{"compound": "Pd8SbSe2 (1 0 0) surface", "space_group": "C2/m, No. 12", "system": "7.0 Å thin film", "method": "GGA-PBEsol", "density of states within about 0.2 eV of the Fermi energy [states/eV per atom]": 0.438}
{"compound": "MgScCu2Ga2", "space_group": "P-3m1", "system": "(11-20) surface, 8.5 Å film", "method": "HISS+SOC", "work function Φ [eV]": 4.23}
{"compound": "Sr2Ag2ZrSe4S", "space_group": "Cm, No. 8", "method": "r²SCAN", "ΔHf [eV/atom]": -1.46}
{"compound": "KBiSSe", "space_group": "R3m", "method": "rMS-RPBEl", "remark": "doubtful", "direction-averaged hole mass mh (harmonic mean) [m_e]": 1.701}
{"compound": "Ca2FeO3Br", "space_group": "P4/nmm, No. 129", "system": "2D slab, 2 ML", "method": "BEEF-vdW", "remark": "not the ground state", "work function Φ [eV]": 5.32}
{"compound": "Ca3Al2Si2", "space_group": "Immm", "system": "(010) surface, 6.7 Å film", "method": "LDA", "remark": "doubtful: it includes the strain energy of another functional's geometry", "E_surf [J/m²]": 1.05}
{"compound": "B20 RuGe", "space_group": "P2_13, No. 198", "method": "HSE03", "calculated widest DOS gap near the Fermi level EF [eV]": 0.479, "calculated E_LUMO − E_HOMO [eV]": 0.479, "measured": "band gap = 0.15 eV (B20 cubic, ceramic, electrical resistivity)"}
{"compound": "YInSe3", "space_group": "R3m, No. 160", "system": "2D slab, 2 ML", "method": "rVV10", "cleavage energy Ecl [J/m²]": 0.55}
{"compound": "CaCo2Sn2", "space_group": "I4/mmm, No. 139", "method": "BEEF-vdW", "density of states within about 0.2 eV of the Fermi energy [states/eV per atom]": 0.616}
{"compound": "Zr8Sn", "space_group": "I4/mmm", "system": "(110) surface, 13.6 Å film", "method": "r²SCAN", "density of states within about 0.2 eV of the Fermi energy [states/eV per atom]": 1.549}
{"compound": "Ag2PbBr4", "space_group": "C2/m", "system": "(010) surface, 11.2 Å film", "method": "GGA-PBEsol", "calculated minimum direct energy gap [eV]": 1.967}
{"compound": "In6TeS2Se3", "space_group": "Cm, No. 8", "system": "2D slab, thickness 1 layer", "method": "r2SCAN+D3(BJ)", "calculated minimum direct energy gap [eV]": 1.904}